DFT results

Formula; Symmetry; Case; Theory; Remark; Result; measured
rock-salt silicon carbide; -; -; rev-vdW-DF2; -; "D(E) averaged from about 0.2 eV below to about 0.2 eV above E_F 0.150 states/eV per atom; total-energy difference E − E_P63mc 739.4 meV atom⁻¹"; -
MgZnO2; C2/m; -3.6% uniaxial strain along [100], other dimensions held; PBE+D3; -; electron band mass 0.29 m_e; -
Zr2N2ClBr; -; free-standing 2D crystal; DFT-PBEsol; without LO-TO splitting; highest phonon wavenumber at q = 0 (without LO–TO splitting) 650 cm^-1; -
cadmium metastannate; R32, #155; +3% (11-20) biaxial strain; DFT-PBE; -; average in-plane stress (tensile positive) 4.917 GPa; -
PbGe2C; R3m, #160; -; MACE-MPA-0 (machine-learned potential); -; "elastic constant C44 19.17 GPa; Poisson's ratio ν_H in the Hill approximation 0.315; polycrystalline longitudinal elastic wave velocity v_l 3.477 km/s; polycrystalline shear wave velocity 1.808 km/s; elastic-constant Debye temperature T_D 217.9 K"; -
α-silicon nitride; P31c, #159; -1.2% uniaxial deformation along [0001]; PET-OMat-S+D3(BJ) (machine-learned potential); -; cell volume per atom 10.4 Å³ per atom; unstrained Si3N4 (P31c): volume 10.49 Å³/atom (diffraction)
Fe3GeS4O; P-6m2, #187; constrained to the V3GeS4O lattice; SCAN; -; "D(E) averaged from about 0.2 eV below to about 0.2 eV above E_F 0.512 states/eV per atom; electron spin polarization in an energy window around E_F -87.89 %; highest spin moment of any atom 3.549 Bohr magnetons"; -
ordered MgS0.5Te0.5; P3m1, #156; -; DFT-PBE; without LO-TO splitting; highest phonon wavenumber at q = 0 (without LO–TO splitting) 334 cm^-1; -